Calculated properties

At the r2SCAN level, NaPd2H2 [P6/mmm] shows a net magnetic moment of 0.00 μB per atom.

At the PBE level, Al₂ScYO₆ [C2/c] (spin-unpolarized) shows a density of 3.93 g/cm³ and a cohesive energy of 6.68 eV/atom.

At the PBEsol against the same mixture level, LuTl₂LiF₆ [Fm-3m] (compare: mixture) shows an energy in PBEsol above the mixture of its competing phases of 28 meV per atom.

According to r2SCAN, ReWV₆ [P4/mmm] has a formation energy of -0.18 eV per atom.

According to HSE06, MgAl₂O₅H₂ [C2/m] has a calculated band gap of 6.96 eV.

According to r2SCAN, PtScSi [P-6m2] has a volume of 16.6 Å³ per atom.

According to HSE06, TmBa₂O₃F [I4mm] (remark: 4f levels left out) has a calculated band gap of 5.06 eV.

According to r2SCAN, NiV3S6 [P-1] has a density of 4.01 g/cm³, an energy above competing phases of 36 meV/atom, a cohesive energy of 4.65 eV/atom and a states at Fermi level of 0.41 per eV per atom.

At the r2SCAN level, GdLaF₆ [P-6m2] shows a formation energy of -4.41 eV per atom.

According to PBE, Na5Hg3 [I4/mcm] has a net magnetic moment of 0.00 μB per atom.

Experiment gives CuTlS (phase not stated) a formation enthalpy of -82.1 kJ/mol (298 K, EMF). At the r2SCAN+rVV10 level, CuTlS [P2₁3] shows a formation energy of -0.34 eV per atom.

According to PBEsol, Mg₂Ge₃O₁₀H₄ [P1] has a rise of pressure for each kelvin at fixed volume and 300 K by PBEsol of 3.63 MPa/K.

At the r2SCAN level, Zn₂AgBS₄ [I-4] shows a density of 4.35 g/cm³ and an energy above competing phases of 66 meV/atom.

According to PBEsol+DMFT at 600 K, paramagnetic, VMgO₃ [R3c] (double counting: following, kelvin: 600) has a paramagnet's gap by DMFT of 0.0 eV, a mass enhancement by DMFT of 2.7, an electronic heat capacity coefficient γ by DMFT, per formula unit of 41.1 mJ/(mol K²), a paramagnet's largest lasting local moment along one axis by DMFT of 0.8 μB and a largest instantaneous local moment along one axis by DMFT of 1.56 μB.

At the r2SCAN+U level, VOCl2 [Ama2] shows a calculated band gap of 1.61 eV.

Measurements on MnO2H (monoclinic, P21/c) find a formation enthalpy of -577 kJ/mol, or -1.5 eV/atom (298 K). According to r2SCAN+rVV10, MnO₂H [Pnma] has a formation energy of -1.75 eV per atom.

According to r2SCAN+D4, Bi2Zn3Te6 [P31m] has a volume of 31.9 Å³ per atom.

In the lab, OsO2 (P42/mnm) shows a volume of 10.75 Å³/atom (diffraction) and a formation enthalpy of -294.55 kJ/mol (298 K). According to PBE, OsO₂ [I4/m] (compare: structure) has a volume in PBE of 11.72 Å³ per atom and a formation energy in PBE of -0.807 eV per atom.

At the r2SCAN level, Ni₂UB₂C [I4/mmm] shows a largest atomic moment of 1.63 μB, a magnetisation of 0.00 T, a size of the spin polarisation at Fermi level of 0.0 % and a lead of parallel spins over the best other order of -82 meV per magnetic atom.

At the HSE06 level, Pb₂OF₄ [C2/c] shows a calculated least direct gap of 2.33 eV.

According to PBEsol, OsMoTa₂ [Fm-3m] has a phonon-limited resistivity at 300 K along the best direction of 7.32 μΩ cm, a ratio of the highest to the lowest resistivity by direction of 1.00 and a resistivity at 300 K of a square wire 8 nm wide of 26.7 μΩ cm.

According to r2SCAN, Sc2CI [P63/mmc] has a net magnetic moment of 0.00 μB per atom.

At the HSE06 level, PdI₃Cl [Cc] shows a calculated band gap of 0.55 eV.

According to r2SCAN, Pt₂La₂SiAs [P-3m1] has a volume of 22.5 Å³ per atom.